DFT results

[PET-MAD-S 1.6 (machine-learned potential)] tetragonal tantalum phosphide (I4₁md, tetragonal): incompressibility = 169 GPa [experimental value: bulk modulus 225 GPa (synchrotron XRD in a diamond anvil cell)]
[DFT-PBE] orthorhombic WOS (Cmmm, orthorhombic), +1% uniaxial strain along [100]: electronic DOS in a window of about ±0.2 eV centered on the Fermi energy = 0.366 states/eV per atom, strain energy E_s = 1.644 meV per atom, σ (uniaxial, tension positive) = 3.692 GPa
[DFT-PBE] norsethite MgBaC₂O₆ (R-3c, rhombohedral), at 4 GPa: mean atomic volume = 12.0 A^3/atom [experimental value: MgBaC2O6 (R32) at ambient pressure: volume 12.21 Å³/atom (diffraction)]
[DFT (LDA)] gray antimony (Sb): min. optical phonon freq. at Γ (imag. as negative) = 100.5 cm⁻¹
[PET-OMat-S (machine-learned potential)] monoclinic Sn₂Hg₃K₂S₈ (C2, monoclinic) (remark: without LO-TO splitting): highest Γ-point phonon frequency = 351 cm⁻¹
[DFT-r2SCAN] trigonal WTiCrN₃ (P3m1, trigonal) (remark: doubtful): calculated E_gap = 0.00 eV
[DFT (LDA)] trigonal copper gallium oxide (P3m1, trigonal): min. optical phonon freq. at Γ (imag. as negative) = 43.86 cm⁻¹
[DFT-PBE] Nb6PtPd (P4/mmm), +1% biaxial strain in the (110) plane, other dimensions held: ⟨d_NN⟩ = 2.844 Å, distance from niobium to the closest atom in its first coordination shell = 2.843 Å, longest Nb–neighbour distance in the first coordination sphere = 3.465 Å